Simulation summary

formula, symmetry, case, functional, remark, result, lab value
CuMg3Zn2, Amm2, -, PBEsol, -, volume 17.5 A^3/atom, -
ordered Mg0.5Cd0.5SiP2, I-4, +1.2% equibiaxial strain in (001), PBEsol, -, computed E_g (direct) 1.216 eV, -
Ge3 O4, P21/c, -, optB88-vdW, -, lowest ω_opt(Γ) (< 0 if imaginary) 100.3 1/cm, -
Ta1 Ti1 W1, Amm2, in the TaWMo lattice, r²SCAN, -, intrinsic resistivity at 300 K 23.6 μΩ·cm, -
Ge2 Ta2 W1 Zr1, I4mm, in the HfZrTa2Ge2 lattice, r²SCAN, -, DOS within ~0.2 eV of E_F 0.572 states/eV per atom, -
Ag1 Ca3 In2, P4/mmm, -, HSE06, -, E_f -0.42 eV per atom, -
In1 K1 S2, R3m, in the TlInS2 lattice, PBEsol, -, computed E_g (direct) 2.071 eV, -
Rb3TaSeTe3, R3m, -, PBEsol, -, "lowest ω_opt(Γ) (< 0 if imaginary) 36.01 1/cm; orientationally averaged electronic relative permittivity ε_r,∞ 4.862; direction-averaged n(0) 2.205", -
Ag2 Mg1 Sn1 Te4, I-4, -, PBEsol, -, E_f -0.26 eV per atom, -
Cd1 Hf3 N4, Pm-3m, -, PET-MAD-S 1.6 (machine-learned potential), -, arithmetic mean of the Voigt and Reuss shear moduli 142.6 GPa; Hill-averaged Young's modulus 356.4 GPa; c11 483.2 GPa; c12 114.0 GPa; c44 119.9 GPa; VRH Poisson's ratio 0.249, -
SrZnC2O6, R-3, -, HSE06, -, c13 61.40 GPa; c33 100.5 GPa; c44 30.70 GPa; VRH Poisson's ratio 0.341; longitudinal sound velocity v_l (polycrystalline) 5.888 km/s; transverse acoustic velocity v_T in polycrystalline form 2.896 km/s, -
Ca4 O9 Ta2, P63/m, -, PBEsol, -, K_0 107 GPa, -
Ca1 Mg1 Se2, R-3m, -, r²SCAN, -, E_f -1.87 eV per atom, -
thallium(I) hexafluorophosphate, R-3, -, LDA, -, "orientationally averaged electronic relative permittivity ε_r,∞ 2.333; direction-averaged n(0) 1.528; birefringence (n_e − n_o) 0.031", -
niobium diboride, I41/amd, -, PBEsol, -, E_f -0.78 eV per atom, "NbB2 (P6/mmm): formation enthalpy -247 kJ/mol (298 K, oxygen bomb calorimetry)"
Fe1 Pb2, P42/mnm, -, rVV10, not the ground state; doubtful: it includes the strain energy of another functional's geometry, E_f 0.46 eV per atom, -
Hf1 Mo1 Ru1 Ta1, P4mm, -, r²SCAN, -, phonon-induced electrical resistivity parallel to the basal plane at room temperature 14.67 μΩ·cm; ρ_ph(300 K) along c 19.43 μΩ·cm; electron-phonon coupling strength λ 0.619; electronic MFP λ_e (T = 300 K) 7.707 nm, -
MgZrIrRh, F-43m, -, r²SCAN, -, ρ 10.52 g/cm^3; mean distance to the closest neighbouring atom 2.761 angstrom; unit-cell parameter a 6.377 angstrom; average of the 8 shortest interatomic distances from the Zr site 2.761 angstrom, -
monocalcium aluminate, Cmcm, -, PBEsol, -, transverse acoustic velocity v_T in polycrystalline form 5.447 km/s; elastic-constant Debye temperature T_D 850.0 K, -
zinc silicon nitride, R3m, -, LDA, -, elastic-constant Debye temperature T_D 666.7 K, -
CaAg2GeS4, I222, +1.5% uniaxial strain along [100], r²SCAN, -, volume 21.9 A^3/atom, -
Ag1 Cu1 Hg1 Se4 Sn1, I-4, -, PBEsol, -, transverse acoustic velocity v_T in polycrystalline form 1.608 km/s; elastic-constant Debye temperature T_D 183.0 K, -
B1 Cd2 Cl2 O3 Rb1, R32, -, DD-r2SCANH, -, computed band gap 6.62 eV, -
Cr3Si-type Nb3Rh, -, +0.75% equibiaxial strain in (001), r²SCAN, -, ρ 9.194 g/cm^3; mean distance to the closest neighbouring atom 2.655 angstrom; shortest Nb–neighbor distance in the first coordination shell 2.562 angstrom; distance from Nb to its farthest first-shell neighbor 3.170 angstrom; out-of-plane strain ε_⊥ for the (001) orientation -0.444 %, -
Al1 As2 In2 N1, P3m1, -, PBEsol, -, DOS within ~0.2 eV of E_F 0.120 states/eV per atom; arithmetic mean of the Voigt and Reuss shear moduli 29.84 GPa; Hill-averaged Young's modulus 78.96 GPa; c11 115.6 GPa; c12 53.19 GPa; c13 47.12 GPa, -
ordered Ga0.2In0.8P0.4As0.6, I-4m2, -, r²SCAN, -, E_f -0.38 eV per atom, -
ordered Cs1.5Rb0.5N3I, P4, -, AM05, -, computed E_g (direct) 4.255 eV, -
Cd3 In3 P3 S1 Se2, Cm, 0.5 GPa, SevenNet-l3i5 (machine-learned potential), -, lowest ω_opt(Γ) (< 0 if imaginary) 45.44 1/cm, -
Ir1 Pd3 Zn4, P4/mmm, -, WC, -, DOS within ~0.2 eV of E_F 0.262 states/eV per atom, -
C1 Ge2 Si4 Sn1, Pm, -, PET-MAD-S 1.6 (machine-learned potential), -, volume 19.5 A^3/atom, -
NaBiSe2, R-3m, -, r²SCAN, without LO-TO splitting, highest phonon wavenumber at q = 0 (without LO–TO splitting) 169 1/cm, -
A15 Nb3Ir, -, -, r²SCAN, -, largest normal-mode wavenumber at the simulation cell's Brillouin-zone center 303.4 1/cm; VRH Poisson's ratio 0.295; longitudinal sound velocity v_l (polycrystalline) 5.790 km/s; transverse acoustic velocity v_T in polycrystalline form 3.120 km/s; elastic-constant Debye temperature T_D 402.8 K, "Debye temperature 377 K (calorimetric, specific heat)"